{"compound": "Ruddlesden-Popper Ba2SnO4", "space_group": "I4/mmm", "method": "HSE06 hybrid DFT", "lattice constant a [Å]": 4.155, "lattice constant c [Å]": 13.26, "density [g/cm³]": 6.635, "mean distance to the nearest neighbour [Å]": 2.229, "shortest distance between two atoms [Å]": 2.061, "measured": "a = 4.146, c = 13.29 Å (powder X-ray diffraction); Ba2SnO4 (I4/mmm): density = 6.4 g/cm³ (nanostructure, experimental, nanocrystalline powder, hydrostatic in toluene)"}